DFT results

[r²SCAN] CdZnSi2P4 [I-4]: calculated largest gap near E_F = 1.714 eV, calculated gap between the highest occupied and lowest unoccupied levels = 1.714 eV
[HSE] Cu2ZnGeS2Se2 [Pmn21], I substituting for S (site 1 of 2), 25% I: calculated largest gap near E_F = 0.625 eV, calculated gap between the highest occupied and lowest unoccupied levels = 0.000 eV; vs experiment: Cu2ZnGeS2Se2 (alloy, I-4): band gap 1.69 eV (film, external quantum efficiency edge)
[GGA-PBEsol] CsFeMo2O8 [P-3, No. 147], neutral point defect Fe_Mo, 36-atom simulation cell (remark: not the ground state; doubtful): calculated largest gap near E_F = 0.339 eV
[r2SCANh] LaSe2 [P21/c, No. 14], point defect S_Se (next to 1 Se), 1-in-16 replacement: calculated largest gap near E_F = 1.067 eV, calculated gap between the highest occupied and lowest unoccupied levels = 1.067 eV; vs experiment: LaSe2 (P21/c): band gap 1.06 eV (film, optical transmission)
[MVS] TiPt2S3Se3 [Cm, No. 8], neutral point defect Va_S (site 1 of 3), 27-atom simulation cell: calculated largest gap near E_F = 0.352 eV, calculated gap between the highest occupied and lowest unoccupied levels = 0.000 eV
[HSE] Al2O3 [Pm, No. 6], neutral point defect Va_Al (site 5 of 6), 30-atom simulation cell: calculated largest gap near E_F = 4.091 eV, calculated gap between the highest occupied and lowest unoccupied levels = 1.232 eV, M_tot per cell = 3 μ_B, maximum site-projected spin moment = 0.750 μ_B; vs experiment: undoped Al2O3 (R-3c): band gap 8.8 eV
[HSE] AgHgSBr [Pmma, No. 51], point defect As_S, 1-in-8 replacement: calculated largest gap near E_F = 1.603 eV, calculated gap between the highest occupied and lowest unoccupied levels = 0.000 eV
[HISS] WMoS2Te2, point defect As_S (next to 1 Mo and 2 W) in a sheet, 1-in-12 replacement (remark: doubtful: the run may have ended in a false, metastable or unconverged electronic or spin state): calculated largest gap near E_F = 0.823 eV, maximum site-projected spin moment = 0.505 μ_B
[BEEF-vdW] cubic Cu3N: calculated largest gap near E_F = 0.528 eV, calculated gap between the highest occupied and lowest unoccupied levels = 0.528 eV; vs experiment: optical gap 1.92 eV (anti-ReO3, UV-vis absorption)
[GGA-PBEsol] Ag2HgSiS3Se [Cm, No. 8]: calculated largest gap near E_F = 0.331 eV, calculated gap between the highest occupied and lowest unoccupied levels = 0.331 eV
[DSH] monoclinic BaCO3 [P21/m], B substituting for C, 1 in 8 (remark: doubtful): calculated largest gap near E_F = 5.345 eV
[HSE] Ti2Si3C5 [Imm2, No. 44], neutral point defect H_i, 50-atom simulation cell: calculated largest gap near E_F = 1.484 eV, calculated gap between the highest occupied and lowest unoccupied levels = 0.000 eV
[HSE] LaScO3 [P21/m, No. 11], neutral point defect La_Sc, 30-atom simulation cell: calculated largest gap near E_F = 5.007 eV, calculated gap between the highest occupied and lowest unoccupied levels = 5.007 eV; vs experiment: undoped LaScO3 (Pnma): band gap 6.0 eV (onset of optical conductivity)
[SCAN+rVV10] YScN2 [P2/m, No. 10]: calculated largest gap near E_F = 0.436 eV, calculated gap between the highest occupied and lowest unoccupied levels = 0.436 eV
[HSE06+D3(BJ)] HfZrTiS6 [P3m1, No. 156]: calculated largest gap near E_F = 1.196 eV, calculated gap between the highest occupied and lowest unoccupied levels = 1.196 eV
[HISS] In5P3AsSb [Cm, No. 8], neutral point defect O_i, 30-atom simulation cell: calculated largest gap near E_F = 1.103 eV, calculated gap between the highest occupied and lowest unoccupied levels = 1.103 eV